- rock-salt KBr (space group Fm-3m): LAK (remark: without LO-TO splitting) highest zone-center phonon frequency 128 cm⁻¹ [measured: KBr (Fm-3m): highest zone-centre phonon = 115 cm⁻¹ (film, far-infrared transmission)]
- Cr (space group Im-3m): r2SCAN+D3 bulk modulus 113 GPa [measured: bulk modulus = 160.1 GPa (293 K)]